Simulation summary

| Crystal | Space group | Case | Functional | Remark | Result | lab value |
|---|---|---|---|---|---|---|
| monoclinic Sc5C | #12 | - | SOGGA | - | density of states within about 0.4 eV of the Fermi energy 1.294 states/eV per atom | - |
| hexagonal AgZn2 | #194 | - | DFT (LDA) | doubtful | density of states within about 0.4 eV of the Fermi energy 0.210 states/eV per atom | - |
| tetragonal Pd7CuAs2 | #139 | (100) surface plane, 7.9 Å thick | optB88-vdW | - | workfunction 4.71 eV | - |
| Ti5V3C2N2 | Cm | (010) surface, 10.2 Å film | r²SCAN+rVV10 | doubtful: differences from other cells or methods may come from unequal k-meshes, smearings or other settings | highest spin magnetic moment among all atomic sites 1.649 Bohr magnetons | - |
| trigonal NbMo3SSe7 | #156 | Sb-for-S substitution (Sb_S), 1 in every 4 substituted | DFT (LDA) | - | density of states within about 0.4 eV of the Fermi energy 0.306 states/eV per atom | - |
| Zr2Ir6B | Fm-3m | (111) surface, 4.6 Å film | HSEsol | doubtful: it includes the strain energy of another functional's geometry | surface energy σ 2.81 J/m^2 | - |
| monoclinic Na2MnTiS4 | #10 | - | PBEsol+DMFT | - | largest persistent d-electron local moment in the paramagnet 4.380 Bohr magnetons; largest instantaneous d-shell magnetic moment 4.436 Bohr magnetons | - |
| tetragonal SrLa2Sn2 | #127 | (100) surface plane, 13.5 Å thick | r²SCAN+SOC | - | surface energy σ 1.06 J/m^2 | - |
| rhombohedral HfZrCS | #160 | (11-20) surface plane, 10.1 Å thick | HISS | - | workfunction 3.45 eV | - |
| tetragonal TaRu5Al4 | #123 | Ir-for-Ru substitution (Ir_Ru) (next to 4 Al, 6 Ru and 4 Ta), 1 in every 20 substituted | hybrid DFT (HSE06) | - | density of states within about 0.4 eV of the Fermi energy 0.349 states/eV per atom | - |
| tetragonal Rb2LaNb2O7Cl | #123 | N-for-O substitution (N_O) (6-fold site), 14.3% N doping | DFT (PBEsol) | - | theoretical largest spacing between adjacent energy levels near the Fermi level 0.273 eV | - |
| tetragonal ScRh4 | #87 | (110) surface plane, 8.6 Å thick | hybrid DFT (HSE06) | - | workfunction 4.67 eV | - |
| orthorhombic GeSi6C | #38 | Sn-for-Si substitution (Sn_Si) (next to 1 C), 1 in every 24 substituted | DFT (r2SCAN) | - | energy of substitution 0.82 eV | - |
| Sr2SnO4 | P42/ncm | As substituting for O (site 3 of 3), 1 in 16 | hybrid DFT (HSE06) | - | theoretical largest spacing between adjacent energy levels near the Fermi level 2.506 eV; theoretical E_gap (HOMO-LUMO) 0.000 eV | undoped Sr2SnO4 (Cmce): optical gap = 4.6 eV (roughly, at an unstated temperature, by optical absorption) |
| cubic Zn4P6N12O | #217 | Ge-for-P substitution (Ge_P), 1 in every 12 substituted | DFT (r2SCAN) | - | net spin magnetisation per cell 1 Bohr magnetons; highest spin magnetic moment among all atomic sites 0.082 Bohr magnetons | - |
| orthorhombic Ca2RhPt3Si4 | #21 | - | DFT (r2SCAN) | - | density of states within about 0.4 eV of the Fermi energy 0.366 states/eV per atom | - |
| rhombohedral FePtPdNi | #160 | (11-20) surface plane, 5.3 Å thick | hybrid DFT (HSE06) | - | density of states within about 0.2 eV of the Fermi energy 0.290 states/eV per atom; spin polarization near EF -37.78 %; highest spin magnetic moment among all atomic sites 3.443 Bohr magnetons | - |
| K2MnCl6 | Fm-3m | - | DFT (PBEsol) | - | highest spin magnetic moment among all atomic sites 2.839 Bohr magnetons; MAE (positive for easy axis) 0.000 meV/atom; MAE density (easy axis if positive) 0.000 MJ/m³; M_orb for the most magnetic atomic species 0.000 Bohr magnetons | - |
| monoclinic AgGe2As3 | #9 | Sb-for-As substitution (Sb_As) (site 1 of 3), 1 in every 18 substituted | DFT (r2SCAN) | - | lattice parameter along the a axis 7.048 Å; b-axis lattice constant 12.39 Å; c-axis length 6.999 Å; mean dopant–neighbour distance over the 4 closest atoms 2.651 Å; change in average atomic volume 1.336 % | - |
| BaLaNO | R3m | - | hybrid DFT (HSE06) | - | formation enthalpy -1.92 eV atom⁻¹ | - |
| triclinic HfZr2Fe4Co5 | #1 | - | DFT (r2SCAN) | - | ρ_calc 8.877 g/cc; mean nearest-neighbour distance 2.486 Å; lattice parameter along the a axis 4.849 Å; b-axis lattice constant 4.904 Å; c-axis length 8.389 Å; average distance from Co to its 6 nearest neighbors 2.437 Å | - |
| Sc4ZrRh | C2/m | (110) surface, 6.3 Å film | vdW-DF-cx | - | workfunction 2.34 eV | - |
| hexagonal Ti3Ir2Zn3 | #189 | (10-10) surface plane, 18.1 Å thick | rev-vdW-DF2 | - | density of states within about 0.2 eV of the Fermi energy 0.733 states/eV per atom | - |
| rhombohedral Sr4IrO6 | #167 | Cl-for-O substitution (Cl_O), 4.17% Cl doping | hybrid DFT (HSE06) | - | theoretical largest spacing between adjacent energy levels near the Fermi level 1.918 eV; theoretical E_gap (HOMO-LUMO) 1.399 eV; net spin magnetisation per cell 3 Bohr magnetons; highest spin magnetic moment among all atomic sites 0.581 Bohr magnetons | - |